{"compound": "rhombohedral PtSe", "space_group": "No. 160", "method": "HSE06", "theoretical Eg [eV]": 0.0}
{"compound": "trigonal Mg5S2Te4Zn", "space_group": "No. 156", "system": "under biaxial strain of +2.4% in the (0001) plane", "method": "HSEsol", "theoretical Eg [eV]": 2.5}
{"compound": "cubic In2Ir", "space_group": "No. 225", "method": "SCAN", "theoretical Eg [eV]": 0.0}
{"compound": "orthorhombic ordered Hf0.25Ti0.5Zr0.25O2", "space_group": "No. 44", "method": "DSH", "theoretical Eg [eV]": 4.8}
{"compound": "TiRu2Si", "space_group": "Fm-3m", "method": "HSEsol", "theoretical Eg [eV]": 0.7, "experimental value": "band gap = 0.24 eV (polycrystal)"}
{"compound": "CsCl-type ZnZr", "method": "OFR2", "theoretical Eg [eV]": 0.0}
{"compound": "tetragonal AuInPt2", "space_group": "No. 123", "method": "r2SCAN", "theoretical Eg [eV]": 0.0}
{"compound": "L12 MnPt3", "method": "HSE12s", "theoretical Eg [eV]": 0.0}